r2SCAN gives K2TaBiO6 (space group Fm-3m) an average volume per atom of 13.5 Å3/atom.

r2SCAN+rVV10 predicts that WMo2STe4Se (space group Cm, #8) has an average volume per atom of 24.1 Å3/atom.

SG4 gives Ru2CO (space group I41/amd) an average volume per atom of 10.5 Å3/atom.

HISS gives ThSiSe (space group I4/mmm) an average volume per atom of 23.3 Å3/atom.

PET-MAD-S 1.6 (machine-learned potential) predicts that Sc2SbSe (space group R3m) has an average volume per atom of 23.5 Å3/atom.

LDA gives ordered In0.5Ga0.5S (space group Cm, #8) an average volume per atom of 20.6 Å3/atom.

HSE06 predicts that Sc2IrPd (space group P4/mmm) has an average volume per atom of 17.2 Å3/atom.

r2SCAN-L gives SiS2 (space group P3221) (at 4.5 GPa) an average volume per atom of 19.4 Å3/atom. In experiments on SiS2 (I-42d) at ambient pressure, the volume is 21.34 Å³/atom (diffraction).

PBEsol predicts that WNi2Ag (space group P4/mmm, #123) has an average volume per atom of 13.2 Å3/atom.

AM05 predicts that BaSrCu3O5 (space group Amm2, #38) (-3% biaxial strain in the (001) plane) has an average volume per atom of 13.5 Å3/atom.

LDA gives Li2ScO2F (space group P-3m1) an average volume per atom of 9.2 Å3/atom.

PET-OMat-S (machine-learned potential) predicts that SrPd2As2 (space group I4/mmm, #139) has an average volume per atom of 20.4 Å3/atom.

PET-OMAD-S (machine-learned potential) predicts that 2H-barium nickelate (space group P63/mmc, #194) (+3% biaxial strain in the (0001) plane) has an average volume per atom of 13.7 Å3/atom. As measured, unstrained BaNiO3 (P63/mmc) has a volume of 13.20 Å³/atom (diffraction).

PBEsol gives ordered AlP0.2As0.6Sb0.2 (space group R3m, #160) an average volume per atom of 23.5 Å3/atom.

r2SCAN-L predicts that HfNi2Si2 (space group I4/mmm, #139) (at 10 GPa) has an average volume per atom of 12.8 Å3/atom.

mBEEF predicts that LiAgGa2S4 (space group I-42m, #121) has an average volume per atom of 20.8 Å3/atom.

r2SCAN+D3(BJ) predicts that 3R-WS2 (space group R3m) (+3% biaxial strain in the (0001) plane) has an average volume per atom of 18.8 Å3/atom. Experiment gives unstrained WS2 (R3m) a volume of 17.74 Å³/atom (diffraction).

r2SCAN+SOC predicts that ordered Zr0.25Ti0.75Sb0.5P0.5 (space group P3m1, #156) has an average volume per atom of 18.8 Å3/atom.

BEEF-vdW gives MgAu2Al (space group P4/mmm, #123) an average volume per atom of 17.5 Å3/atom.

r2SCAN gives ordered CdSe0.5Te0.5 (space group Pmmn, #59) an average volume per atom of 25.9 Å3/atom.

optB88-vdW gives Nb2Cu (space group I4/mcm, #140) an average volume per atom of 16.2 Å3/atom.

PET-OMAD-S+D3(BJ) (machine-learned potential) predicts that InO (space group I4/mmm) (+1% biaxial strain in the (001) plane) has an average volume per atom of 18.1 Å3/atom.

r2SCAN predicts that ordered Mg0.75Hg0.25Te (space group P-43m, #215) (+1.5% uniaxial strain along [001]) has an average volume per atom of 34.3 Å3/atom.

PET-OMAD-S (machine-learned potential) predicts that monoclinic scandium oxide (+1.5% uniaxial strain along [001]) has an average volume per atom of 11.0 Å3/atom. Experimentally, unstrained Sc2O3 (Ia-3) has a volume of 11.89 Å³/atom (296 K, diffraction).

PET-MAD-S 1.6 (machine-learned potential) predicts that SrYAgSe3 (space group Cmcm, #63) has an average volume per atom of 25.9 Å3/atom.

r2SCAN+SOC predicts that Rb2PdF5 (space group P4/mmm, #123) (-2.4% biaxial strain in the (100) plane) has an average volume per atom of 18.6 Å3/atom.

r2SCAN gives TlSe3Cl (space group R3m, #160) an average volume per atom of 32.5 Å3/atom.

r2SCAN+D3(BJ) predicts that Li2YScI8 (space group C2/m, #12) has an average volume per atom of 35.8 Å3/atom.

optPBE-vdW predicts that Ba2PdCu (space group R3m, #160) has an average volume per atom of 37.0 Å3/atom.

r2SCAN+D3(BJ)-ATM+SOC gives LaZnSbN (space group R3m, #160) an average volume per atom of 22.8 Å3/atom.

rVV10 predicts that ordered Sb2Se0.5S0.5 (space group P-1, #2) has an average volume per atom of 32.6 Å3/atom.

r2SCAN predicts that Mo2Si3C5 (space group R3m, #160) (-1% biaxial strain in the (0001) plane) has an average volume per atom of 11.1 Å3/atom.